First-principles data

- TiPdIn (10-10) [P-62m, no. 189], 11.0 Å thick film: HSE (remark: doubtful: it includes the strain energy of another functional's geometry) surface formation energy 1.49 J/m²
- TaNb4Si3 [C2/c, no. 15], neutral missing Nb atom, 32-atom simulation cell, with respect to the elemental phases: SOGGA (remark: doubtful: it includes the strain energy of another functional's geometry) E_f 3.81 eV
- SbTe5 [P2/m, no. 10], neutral Te on the Sb site, supercell of 48 atoms: HISS mean density of states in a window of roughly ±0.4 eV centred on E_F 0.297 states/eV per atom
- TaFeTe2 [P3m1], sheet, 2 layers: r²SCAN+D3(BJ) energy of cleavage 0.44 J/m²
- Ni2Zn2Ge (10-10) [P-3m1, no. 164], 13.6 Å thick film: r²SCAN mean nearest-neighbour (NN) spacing 2.382 angstrom, film thickness t from the outermost nuclear positions 12.32 angstrom, smallest interatomic separation 2.252 angstrom
- SrPdNiZn (11-20) [R3m, no. 160], 6.4 Å thick film: r²SCAN mean density of states in a window of roughly ±0.2 eV centred on E_F 0.629 states/eV per atom
- SnPtS3Se [Cm]: HSE06+D3(BJ) calculated widest band gap in the vicinity of the Fermi level 1.821 eV, calculated occupied-unoccupied gap 1.821 eV
- 1T-NbTe2, Bi at the Te position, x_Bi = 5.56%: r²SCAN+D3(BJ) (remark: doubtful: the cells may differ in a second way, such as a distortion that only some of them made, so their differences needn't come from the stated change) mean density of states in a window of roughly ±0.4 eV centred on E_F 0.451 states/eV per atom
- RbKAgP [P21/m, no. 11], neutral Rb on the Ag site, 32-atom simulation cell, with respect to the elemental phases: AM05 (remark: doubtful: it includes the strain energy of another functional's geometry) E_f 1.61 eV
- V2W5C2N5 [P3m1, no. 156], Mo at the W position (site 4 of 5), x_Mo = 6.67%: GGA-PBEsol mean density of states in a window of roughly ±0.4 eV centred on E_F 0.326 states/eV per atom
- Na3SbCo2O6 [C2/m, no. 12]: r²SCAN highest spin magnetic moment among all atomic sites 2.639 μB [lab value: ordered moment = 1.79 μB (for Co, 1.5 K, neutron powder diffraction)]
- BaIrGa2 [R-3m]: GGA-PBEsol mean density of states in a window of roughly ±0.2 eV centred on E_F 0.705 states/eV per atom, mean carrier speed at the Fermi energy 5.191 10⁵ m/s, Hill shear modulus 30.02 GPa, isotropic Young's modulus in the Voigt–Reuss–Hill (VRH) scheme 79.26 GPa, single-crystal elastic constant C11 156.1 GPa, single-crystal elastic constant C12 69.82 GPa
- CaNiGa6 [P4/mmm], Al substituting for Ga (9-fold site), 1 in 24: DFT-LDA (remark: doubtful: it includes the strain energy of another functional's geometry) substitution energy E_sub -0.17 eV
- ZrW2O8 [P-3m1]: rev-vdW-DF2 (remark: doubtful: the cell is unstable against strain in DFT) single-crystal elastic constant C11 100.9 GPa, single-crystal elastic constant C12 76.29 GPa, single-crystal elastic constant C13 23.35 GPa, single-crystal elastic constant C33 14.84 GPa, single-crystal elastic constant C44 5.34 GPa
- Bi3SbSe6 [P21/m]: HSE12s calculated E_g (direct) 1.205 eV
- V2Mo3 [R-3m, no. 166]: GGA-PBEsol mean density of states in a window of roughly ±0.2 eV centred on E_F 0.613 states/eV per atom
- Ti2MoCo [P4/mmm, no. 123]: MS-PBEl mean density of states in a window of roughly ±0.4 eV centred on E_F 0.842 states/eV per atom, spin polarization ratio near the Fermi energy 5.93 %, highest spin magnetic moment among all atomic sites 1.092 μB
- Y5Au4Al (110) [P4/mmm, no. 123], 10.1 Å thick film: HSE calculated band gap 0.00 eV
- PbS2 (110) [Pa-3, no. 205], 9.7 Å thick film: r²SCAN valence band maximum below the vacuum level 4.70 eV
- alpha-cristobalite SiO2 [P41212], (001) surface, 7.0 Å film: optB88-vdW (remark: doubtful: it includes the strain energy of another functional's geometry) surface formation energy 1.96 J/m² [lab value: SiO2 (amorphous): mean surface energy = 0.26 J/m² (296 K, total surface energy (enthalpy), heat of solution)]
- SrCrMn2F8 (100) [Cmmm, no. 65], 10.5 Å thick film: GGA-PBEsol (remark: not the ground state) electron affinity 3.45 eV
- La4In3 [R-3], (10-10) surface, 8.4 Å film: HSEsol mean density of states in a window of roughly ±0.2 eV centred on E_F 0.680 states/eV per atom
- BSi2P (110) [I-42d, no. 122], 8.8 Å thick film: HSE12s (remark: doubtful: the k-mesh, or the interpolation on it, may be too coarse) calculated band gap 0.00 eV
- tau-MnAl, Ir at the Mn position, 1 in every 16 substituted: DFT-LDA mean density of states in a window of roughly ±0.4 eV centred on E_F 0.655 states/eV per atom, spin polarization ratio near the Fermi energy -38.51 %, total magnetization of the cell 35.17 μB, highest spin magnetic moment among all atomic sites 2.451 μB
- Ni2SeS3, 2D sheet: GGA-PBEsol valence band maximum below the vacuum level 5.46 eV
- Ca2Rh [I4/mcm], (101) surface, 6.9 Å film: r²SCAN+SOC (remark: doubtful: it includes the strain energy of another functional's geometry) surface formation energy 0.76 J/m²
- TiNb4Mo5 (110) [P4/mmm, no. 123], 4.5 Å thick film: GGA-PBEsol work function 4.51 eV
- Sc6NiGa5 (010) [Cmmm, no. 65], 13.9 Å thick film: BEEF-vdW (remark: doubtful: the result may have an error that comes from the set-up or the analysis) work function 3.97 eV
- Y2NiGe3 [P6/mmm, no. 191], Fe at the Ni position, 1 in every 4 substituted: GGA-PBEsol mean density of states in a window of roughly ±0.4 eV centred on E_F 0.463 states/eV per atom, spin polarization ratio near the Fermi energy -13.19 %, highest spin magnetic moment among all atomic sites 1.176 μB
- TlCdAsBr6 [P312], (11-20) surface, 10.4 Å film: GGA-PBEsol valence band maximum below the vacuum level 6.63 eV
- InCdBr3 (001) [Pnma, no. 62], 15.1 Å thick film: N12 (remark: doubtful: it includes the strain energy of another functional's geometry) surface formation energy 0.00 J/m²
- LiLaSn2 [Cmcm, no. 63], Lu at the La position, x_Lu = 12.5%: GGA-PBEsol mean density of states in a window of roughly ±0.4 eV centred on E_F 0.307 states/eV per atom